Simulation summary

Pd7In [Fm-3m] was studied in LDA (VWN), where its computed band gap equals 0.00 eV.

Within rVV10, BaSeSO6 [R3] is found to have a lowest optical phonon frequency at Γ (imaginary shown as negative) of 57.36 cm-1.

Mg2CdZnO4 [P-4m2] (+1% uniaxial strain along [001], other dimensions held) was studied in GGA-PBEsol, where its E_strained − E_unstrained equals 0.432 meV per atom and its uniaxial normal stress (compression negative) equals 1.377 GPa.

Within GGA-PBEsol, InZn [I41/amd] (on the lattice of InSn) is found to have a (ρλ)_ab of 7.765 10⁻¹⁶ Ω m² and a ρλ figure of merit for c-axis transport of 9.525 10⁻¹⁶ Ω m².

Within GGA-PBEsol, MgAgScTe3 [Cm] is found to have a bulk modulus B of 41 GPa.

Sn2Ge2SeTe3 [R3m] was studied in HSE, where its computed band gap equals 0.57 eV.

Within HSE, ScHf2N [Cmmm] (on the lattice of ScTi2N) is found to have a DOS within ~0.2 eV of EF of 0.602 states/eV per atom and a mean Fermi velocity ⟨vF⟩ of 4.506 10⁵ m/s.

Within MACE-MPA-0+D3(BJ) (machine-learned potential), SrCaNI [P-3m1] (-0.5% biaxial strain in the (0001) plane) is found to have an E_strained − E_unstrained of 0.478 meV per atom and a half-trace of the in-plane stress tensor (compression negative) of -0.642 GPa.

N [Immm] (at 3 GPa) was studied in PBE0, where its computed band gap equals 9.36 eV. When N2 (Pa-3) is measured, the optical gap is 8.5 eV (film, 6 K, VUV absorption).

K2Mg2Si2O7 [P-31m] (at 3 GPa) was studied in r²SCAN, where its lowest optical phonon frequency at Γ (imaginary shown as negative) equals 145.9 cm-1.

Within PET-OMAD-S (machine-learned potential), AuIn5 [P4/mmm] is found to have a lowest optical phonon frequency at Γ (imaginary shown as negative) of 15.88 cm-1.

Within GGA-PBEsol, Ca4N2BrI [R-3m] is found to have a computed lowest direct band-gap energy E_dir of 2.337 eV.

Within DD-PBE0, RbHgInBr6 [P312] (on the lattice of CsHgInBr6) (remark: doubtful: a control may not isolate what it is meant to, or may not be quite as described) is found to have a computed lowest direct band-gap energy E_dir of 4.598 eV.

Within PET-OMat-S (machine-learned potential), InVO4-V (at 3 GPa) is found to have a volume per atom of 11.3 Å³/atom. As measured, InVO4 (Cmcm) at ambient pressure has a volume of 13.53 Å³/atom (diffraction).

Within HSE, LaMgPd2Zn [I-4m2] (on the lattice of SrMgPd2Zn) is found to have a computed band gap of 0.00 eV.

ZrZnCuIn [F-43m] was studied in PET-MAD-S 1.6 (machine-learned potential), where its bulk modulus B equals 98 GPa.

YNi2B2C [I4/mmm] (-1.2% biaxial strain in the (100) plane) was studied in r2SCAN+rVV10, where its DOS within ~0.2 eV of EF equals 0.463 states/eV per atom.

Within MS-PBEl, CoNiAl4 [P4/mmm] is found to have a DOS within ~0.4 eV of EF of 0.542 states/eV per atom.

NiAuSn [I4/mmm] (+0.75% uniaxial strain along [100]) was studied in HSE, where its volume per atom equals 17.3 Å³/atom.

Within HSE, MgCd3STe3 [R3m] is found to have a volume per atom of 32.3 Å³/atom.

YScO3 [Imma] was studied in r²SCAN, where its formation energy from the elements equals -3.80 eV per atom.

ordered Ge0.25Si0.75 [P2/m] was studied in r2SCAN+rVV10, where its volume per atom equals 20.6 Å³/atom.

Within GGA-PBEsol, Li3Lu2ScPt3Si3 [Imm2] is found to have a lowest optical phonon frequency at Γ (imaginary shown as negative) of 64.32 cm-1.

Mg5In [R32] was studied in GGA-PBEsol, where its basal-plane ρe-ph at 300 K equals 9.227 micro-ohm cm, its phonon-induced electrical resistivity in the c direction at 300 K equals 6.817 micro-ohm cm, its dimensionless electron–phonon coupling λel-ph equals 0.356 and its average distance an electron travels between collisions at 300 K equals 14.09 nm.